Simulation summary

At the DFT (PBEsol) level, the Nb(V) defect in manganese(II) pyrovanadate (Mn2V2O7) (C2/m) (1 out of 6) shows a calculated gap between the highest occupied and lowest unoccupied levels of 0.048 eV.

According to DFT (PBE), a 2D sheet of Zn6P3I2Cl (remark: doubtful: it includes the strain energy of another functional's geometry) has a formation energy of -0.40 eV per atom.

At the DFT (PBEsol) level, the MgCd (110) surface (Pmma) (8.2 Å thick film) shows a density of states within about 0.2 eV of the Fermi energy of 0.380 states/eV per atom.

According to DFT (PBE), the OsPtO4 (010) surface (Cmmm) (12.9 Å thick film) has a work function φ of 6.25 eV.

At the PET-OMat-S (machine-learned potential) level, RbGaS2 (C2/c) shows an atomic volume of 30.5 Å3/atom.

According to r²SCAN+D3(BJ)-ATM, the neutral C(i) defect in WTi3C4 (R-3m) (32-atom supercell, elemental reference states) has a defect formation energy of 4.97 eV.

At the HSE06@PBE level, the C(N) defect (site 3 of 4) in Y6InAlN8 (C2/m) (doped with 6.25% carbon) shows a calculated gap between the highest occupied and lowest unoccupied levels of 0.728 eV, a net μ_spin per cell of 1 μB and a largest atomic spin magnetic moment of 0.153 μB.

Experiment gives Si (Fd-3m) a band gap of 1.12 eV (cubic, 298 K). At the HSE06 hybrid DFT level, diamond cubic Si (Fd-3m) shows a calculated band gap Eg of 1.21 eV.

At the DFT (PBE) level, the PtNi3 (100) surface (C2/m) (4.2 Å thick film) shows a surface energy σ of 1.78 J m-2.

As measured, undoped NiBr2 (R-3m) has a band gap of 3.5 eV (single crystal, 100 K, photoconductivity). According to vdW-DF, the In(Ni) defect in nickelous bromide (NiBr2) (R-3m) (doped with 14.3% indium) has a calculated maximum bandgap in the neighbourhood of the Fermi energy of 0.805 eV and a calculated gap between the highest occupied and lowest unoccupied levels of 0.000 eV.

At the revTPSS level, the Bi(Ge) defect (6-fold site) in C49 hafnium digermanide (doped with 25% bismuth) shows a density of states within about 0.4 eV of the Fermi energy of 0.457 states/eV per atom.

Experiment gives Pd (phase not stated) a vacancy formation energy of 1.85 eV (monovacancy enthalpy). At the r2SCAN meta-GGA level, a neutral Pd vacancy in Pd (I4/mmm) (under +1% of biaxial strain in the (001) plane, 27-atom cell, from the pure elements) shows a defect formation energy of 1.29 eV.

At the PBE+D3(BJ) level, the Sb(Mo) defect in WMoSe4 (P-1) (1 out of 4) shows a largest atomic spin magnetic moment of 0.256 μB.

When SnO (P4/nmm) is measured, the electron affinity is 3.8 eV (printed film about 4 nm thick, UPS). At the PBE+D3(BJ) level, a 2D sheet of romarchite (tin(II) oxide) (thickness of 2 layers) shows an EA of 3.49 eV.

According to PBE+D3(BJ), a sheet of As2Se3 (P21/c) (2 layers) has a cleavage energy of 0.47 J m-2.

At the rev-vdW-DF2 level, the As(S) defect (site 3 of 4) in GeSb2S4 (R3m) (1 out of 16) shows a lattice parameter a of 3.863 Å, a length of lattice vector c of 37.56 Å, an avg. dopant–NN distance (6 neighbors) of 2.888 Å and a ΔV_atom/V_atom of -0.784 %.